First-principles data

[r²SCAN] orthorhombic V4SiC2 in Cmcm: elastic shear modulus = 127 GPa, elastic modulus = 324 GPa
[r²SCAN] Ti5Si4 in Pnma: elastic shear modulus = 102 GPa, elastic modulus = 249 GPa [measured: Ti5Si4 (P41212): Young's modulus = 241 GPa (polycrystal, nanoindentation at 50 mN)]
[r²SCAN] Cu17Sn2 in R-3m: elastic shear modulus = 30 GPa, elastic modulus = 83 GPa
[r²SCAN] NiPdGe in P4/nmm: elastic shear modulus = 58 GPa, elastic modulus = 157 GPa
[r²SCAN] KMn2N2 in I4/mmm: elastic shear modulus = 23 GPa, elastic modulus = 60 GPa
[r²SCAN+D4] monoclinic GeNb2Te4 in P21/c: elastic shear modulus = 24 GPa, elastic modulus = 59 GPa
[r²SCAN] tetragonal La5PdSe4 in I4/mmm: elastic shear modulus = 32 GPa, elastic modulus = 82 GPa
[r²SCAN] SrCu3Se3 in R-3: elastic shear modulus = 21 GPa, elastic modulus = 55 GPa
[r²SCAN+rVV10] trigonal HgNi2Se3 in P-3m1: elastic shear modulus = 27 GPa, elastic modulus = 71 GPa
[r²SCAN] spinel Na2WO4: elastic shear modulus = 34 GPa, elastic modulus = 86 GPa
[r²SCAN] trigonal V4Al2CN in P-3m1: elastic shear modulus = 138 GPa, elastic modulus = 333 GPa
[r²SCAN] monoclinic BaPt(AsO4)2 in C2/m: elastic shear modulus = 34 GPa, elastic modulus = 87 GPa